{"formula": "MgZn3O4", "sg": "Amm2", "case": "(010) surface, 11.7 Å film", "xc": "HSE06@PBE", "remark": "doubtful: the k-points may have missed a band edge, or a crossing of bands", "computed band gap [eV]": 0.24, "measured": "MgZn3O4 (alloy, P63mc): band gap 3.83 eV (film, optical absorption)"}